Compound  Space group  System  Theory  Remark  Result  measured
orthorhombic Fe-Co-Pt-Ni compound FeCoPtNi5  Pmm2  -  PBEsol  -  lattice constant a 3.543 Å; lattice constant b 3.570 Å; lattice constant c 7.055 Å; density 11.23 g/cm³; mean distance to the nearest neighbour 2.465 Å  -
hexagonal CaZnGe (calcium zinc germanide)  P6_3/mmc  -  PBEsol  -  density of states within about 0.2 eV of the Fermi level 0.202 states/eV per atom; shear modulus (Hill average) 43.22 GPa; Young's modulus (Hill average) 102.8 GPa; elastic constant C11 152.5 GPa; elastic constant C12 36.19 GPa; elastic constant C13 28.87 GPa  -
ordered Hf0.75Ti0.25S2  -  2D form, +3% biaxial strain in its plane  HSE06  -  calculated band gap 1.81 eV  -
tetragonal Pb4Fe3O8I  P4/mmm  at 3 GPa  SevenNet-0 (machine-learned potential)  -  volume 15.6 Å³/atom  -
fcc platinum  -  -2.4% uniaxial strain along [001]  EAM (force field)  -  energy relative to the unstrained cell 1.073 meV/atom; uniaxial stress, positive in tension -0.876 GPa  -
monoclinic C10H6In2F4N4  C2/m  -  HSE06+D3  -  mean distance from the In site to its 4 nearest neighbours 2.047 Å  -
tetragonal ScAgCr2O8 (scandium silver chromium oxide)  I-4m2  -  mBJ  -  calculated smallest direct gap 1.007 eV  -
monoclinic C6H8N2O2  P2_1/c  -  rVV10  -  volume 8.5 Å³/atom  volume = 9.13 Å³/atom (100 K, diffraction)
FeGaAl  Pmmm  -  MACE-MPA-0 (machine-learned potential)  -  lowest optical phonon at the zone centre (negative if imaginary) 142.7 cm⁻¹  -
tetragonal Pt4Te (platinum telluride)  P-42_1c  on the lattice of Pt4Se  HSE06  doubtful: the average over energy may be far from the value at the Fermi level itself, and can even change the other way  density of states within about 0.2 eV of the Fermi level 0.263 states/eV per atom  -
NiPd2Fe  P4/mmm  +1% biaxial strain in the (001) plane  MVS  -  density of states within about 0.2 eV of the Fermi level 0.599 states/eV per atom; mean Fermi velocity 3.549 10⁵ m/s; spin polarisation near the Fermi level -60.48 %; largest spin moment on one atom 3.422 μB  -
cubic Au6BBi2  Fm-3m  -  HSE06  -  calculated band gap 0.00 eV  -